{"compound": "ordered Ga₀.₅Al₀.₅P₀.₅As₀.₅", "space_group": "Pmm2", "system": "under uniaxial strain of -1.6% in the [010] direction", "method": "PBEsol", "remark": "doubtful", "static ε_r": 12.4}
{"compound": "CaIn2C2", "space_group": "P2/m", "method": "WC", "density of states N(E) averaged over approximately E_F ± 0.2 eV [states/eV per atom]": 0.284}
{"compound": "cubic perovskite RbZnF3", "space_group": "Pm-3m", "method": "PBEsol", "mean atomic volume [A^3/atom]": 13.8, "lab value": "RbZnF3 (P63/mmc): volume = 14.50 Å³/atom (diffraction)"}
{"compound": "marcasite FeS₂", "space_group": "Pnnm", "system": "under uniaxial strain of +0.8% in the [001] direction", "method": "LDA", "a [Å]": 4.334, "unit-cell parameter b [Å]": 5.306, "lattice parameter c [Å]": 3.353, "ρ [g/cm^3]": 5.166, "mean nearest-neighbour distance [Å]": 2.180, "minimum distance from Fe to its nearest neighbors [Å]": 2.180, "lab value": "FeS2 (marcasite, Pnnm): a = 4.447, b = 5.429, c = 3.385 Å (single crystal, 160 K, Pnnm setting, single-crystal X-ray diffraction, on the paper's own axes); unstrained FeS2 (marcasite, Pnnm): density = 4.89 g/cm³"}
{"compound": "cubic CsPbBr₃", "space_group": "Pm3̄m", "method": "PBE0@PBE", "calculated band gap [eV]": 3.02}
{"compound": "Nb4MnC2S4", "space_group": "P2/m", "system": "+2% uniaxial strain along [100]", "method": "PBEsol", "net magnetic moment μ [Bohr magnetons per atom]": 0.15}
{"compound": "Cu2InGaO4", "space_group": "P-3m1", "method": "PW91", "remark": "doubtful", "harmonic mean of the directional hole effective masses [m₀]": 3.105}
{"compound": "Pd₂Co₃", "space_group": "I4/mmm", "method": "SevenNet-0 (machine-learned potential)", "E_form [eV/atom]": 0.03}
{"compound": "8H-SiC", "space_group": "P63mc", "method": "PBE", "harmonic mean of the directional hole effective masses [m₀]": 0.617, "lab value": "SiC (phase not stated): hole mass = 1 m_e"}
{"compound": "WO₃", "space_group": "P4/nmm", "method": "r²SCAN", "calculated minimum direct band gap [eV]": 0.598, "lab value": "WO3 (P21/c): smallest direct gap = 3.5 eV (direct optical gap, photoelectrochemical)"}
{"compound": "nevskite (BiSe)", "space_group": "P-3m1", "system": "+0.8% biaxial strain in the (0001) plane", "method": "PBE+D3(BJ)", "strain energy [meV per atom]": 0.802, "half-trace of the in-plane stress tensor (compression negative) [GPa]": 0.608}
{"compound": "SnSi₅C₆", "space_group": "P3m1", "system": "external pressure of 6 GPa", "method": "PBEsol", "lowest q = 0 optical phonon frequency ν_opt (minus sign if imaginary) [cm⁻¹]": 88.59}
{"compound": "LiSc", "space_group": "P4/mmm", "method": "LDA", "remark": "doubtful: it includes the strain energy of another functional's geometry", "ΔE relative to the P4/nmm ordered structure (17% unlike pairs) [meV per atom]": 69.64}
{"compound": "ordered Zr₀.₅Ti₀.₅VN₂", "space_group": "P2/m", "system": "biaxial ε_∥ = +2.4%, (001) plane", "method": "r²SCAN", "remark": "doubtful", "a [Å]": 5.304, "unit-cell parameter b [Å]": 3.112, "lattice parameter c [Å]": 5.190, "ρ [g/cm^3]": 6.145, "mean nearest-neighbour distance [Å]": 2.127, "minimum distance from Zr to its nearest neighbors [Å]": 2.213}
{"compound": "ScInGaN₃", "space_group": "P3m1", "system": "biaxial ε_∥ = -1.6%, (101̄0) plane", "method": "PET-OMAD-S (machine-learned potential)", "strain energy [meV per atom]": 6.451, "half-trace of the in-plane stress tensor (compression negative) [GPa]": -6.055}
{"compound": "InB₅P₂Sb₄", "space_group": "P3m1", "method": "MACE-MPA-0 (machine-learned potential)", "mean atomic volume [A^3/atom]": 18.6}
{"compound": "InB₂N₃", "space_group": "Fmm2", "method": "rev-vdW-DF2", "calculated band gap [eV]": 0.00}
{"compound": "InNbO₂S₂", "space_group": "P2₁", "system": "biaxial ε_∥ = +0.8%, (001) plane", "method": "HSE06@PBE", "calculated minimum direct band gap [eV]": 2.980}
{"compound": "CoCu", "space_group": "P6̄m2", "method": "PBE", "density of states N(E) averaged over approximately E_F ± 0.2 eV [states/eV per atom]": 0.965, "mean carrier speed at the Fermi energy [10⁵ m/s]": 3.261, "electron spin polarization in an energy window around E_F [%]": -64.66, "maximum spin magnetic moment on a single atom [Bohr magnetons]": 1.632}
{"compound": "GaSe", "system": "ultrathin sheet, +0.5% uniaxial strain along the shortest lattice vector", "method": "GLLB-SC", "remark": "doubtful", "harmonic mean of the directional hole effective masses [m₀]": 2.715}
{"compound": "zinc-blende CdTe", "space_group": "F-43m", "system": "-2% biaxial strain in the (001) plane", "method": "PBEsol", "strain energy [meV per atom]": 3.834, "half-trace of the in-plane stress tensor (compression negative) [GPa]": -0.848}
{"compound": "wurtzite BN", "system": "biaxial ε_∥ = +1%, (101̄0) plane", "method": "PBE", "mean atomic volume [A^3/atom]": 6.1, "lab value": "unstrained BN (F-43m): volume = 5.91 Å³/atom (diffraction)"}
{"compound": "InSbTe₃", "space_group": "Cm", "system": "external pressure of 0.5 GPa", "method": "PBE0", "calculated band gap [eV]": 1.10}
{"compound": "4H-Ge", "space_group": "P63/mmc", "system": "+3% biaxial strain in the (10-10) plane", "method": "Tersoff (force field)", "mean atomic volume [A^3/atom]": 23.7, "lab value": "unstrained Ge (Fd-3m): volume = 22.63 Å³/atom (298 K, diffraction)"}